First-principles data

Calculations on rhombohedral bismuth iron oxide with LDA+U yield a largest local magnetic moment (spin contribution) of 4.122 μ_B. In the lab, it shows an ordered moment of 3.8 μB (for Fe, approximate).
With PBEsol, we obtain for a neutral Al interstitial in Sr4MoAlO8 (space group Cmmm) (28-atom cell) (remark: doubtful: differences from other cells or methods may come from unequal k-meshes, smearings or other settings) a largest local magnetic moment (spin contribution) of 1.321 μ_B.
Calculations on SrIrCuO₅ (space group C2/c, #15) with HSE06 yield a largest local magnetic moment (spin contribution) of 0.720 μ_B.
Calculations on the point defect Cu_Au in gold(II) fluoride (space group Cmce, #64) (1 in 8) with r2SCAN+D3(BJ) yield a largest local magnetic moment (spin contribution) of 0.672 μ_B.
Calculations on the (100) surface plane of CeCuOS (space group P4/nmm, #129) (3.8 Å film) with PBEsol yield a largest local magnetic moment (spin contribution) of 0.738 μ_B.
With r2SCAN+D3(BJ), we obtain for the point defect Te_Cl in yttrium oxide chloride (space group R-3m, #166) (1 in 8) (remark: doubtful: differences from other cells or methods may come from unequal k-meshes, smearings or other settings) a largest local magnetic moment (spin contribution) of 0.661 μ_B.
Calculations on Ca₄IrO₆ (space group R-3c, #167) with LDA yield a largest local magnetic moment (spin contribution) of 0.426 μ_B. In experiments on it, the ordered moment is 0.42 μB (for Ir, taking the moments' arrangement from a calculation, at 4 K, by neutron diffraction, on a powder).
Calculations on Mn₂AgAuCu₂Al₂ (space group P-4m2, #115) with LDA yield a largest local magnetic moment (spin contribution) of 3.329 μ_B, a magnetocrystalline anisotropy energy E_MCA (positive favors an easy axis) of 0.012 meV per atom, a magneto-crystalline anisotropy energy (MAE) per volume (positive values favour an easy axis) of 0.134 MJ/m³ and an orbital magnetic moment μ_L of the most magnetic species of 0.010 μ_B.
With HSEsol, we obtain for the point defect H_O (site 2 of 2) in a sheet of dichlorodioxomolybdenum(VI) (1 in 8) (remark: doubtful: the result may have an error that comes from the set-up or the analysis) a largest local magnetic moment (spin contribution) of 0.435 μ_B.
With LDA, we obtain for NiZnGeO₄ (space group Cmcm, #63) (remark: not the ground state) a largest local magnetic moment (spin contribution) of 1.567 μ_B.
Calculations on the (010) surface plane of TiVO₄ (space group P2₁/m, #11) (11.0 Å film) with mBEEF yield a largest local magnetic moment (spin contribution) of 1.773 μ_B.
Calculations on Li₂UBr₆ (space group C2/m, #12) with HSE06 yield a largest local magnetic moment (spin contribution) of 2.077 μ_B.
Calculations on the point defect V_F× (site 3 of 3) in KFeAgF₆ (space group C2, #5) (27-atom cell) with r2SCAN+rVV10 yield a largest local magnetic moment (spin contribution) of 4.101 μ_B.
With vdW-DF2, we obtain for a freestanding sheet of MgMn₂Cl₆ (space group C2/m, #12) (1 layer) (remark: not the ground state) a largest local magnetic moment (spin contribution) of 4.453 μ_B.
Calculations on Ba₃FeTa₂O₉ (space group P-3m1, #164) with r2SCAN+rVV10 yield a largest local magnetic moment (spin contribution) of 3.676 μ_B.
With WC, we obtain for grattarolaite (Fe₃PO₇) (remark: not the ground state) a largest local magnetic moment (spin contribution) of 3.984 μ_B. In experiments on it, the ordered moment is 4.3 μB (rhombohedral, non-centrosymmetric, powder, for Fe).
Calculations on TiCr₂MnO₈ (space group Cm, #8) with r2SCAN+rVV10 yield a largest local magnetic moment (spin contribution) of 2.527 μ_B and a mixing energy relative to Cr₃MnO₈ and Ti₃MnO₈ in the Cm structure of -1.807 meV per atom.
Calculations on NaNdSe₂ (space group R-3m, #166) with MS1 yield a largest local magnetic moment (spin contribution) of 2.647 μ_B.
Calculations on Zn2VO4 (space group Fd-3m) with HSE06 yield a largest local magnetic moment (spin contribution) of 1.112 μ_B.
Calculations on the (11-20) surface plane of BaOsF₆ (space group R-3m, #166) (3.8 Å film) with HISS yield a largest local magnetic moment (spin contribution) of 1.280 μ_B.
With r²SCAN, we obtain for the (11-20) surface plane of ZnReF₆ (space group R-3, #148) (5.2 Å film) a largest local magnetic moment (spin contribution) of 1.628 μ_B.
With PBEsol, we obtain for the (010) surface plane of nickel tungsten oxide (space group P2₁/c, #14) (9.3 Å film) a largest local magnetic moment (spin contribution) of 1.509 μ_B.
Calculations on the point defect Mo_Ti in orthorhombic calcium titanium trioxide (12.5% Mo) with DSH (remark: doubtful: differences from other cells or methods may come from unequal k-meshes, smearings or other settings) yield a largest local magnetic moment (spin contribution) of 1.191 μ_B.
Calculations on M-type gadolinium orthotantalate with TASK yield a largest local magnetic moment (spin contribution) of 6.750 μ_B.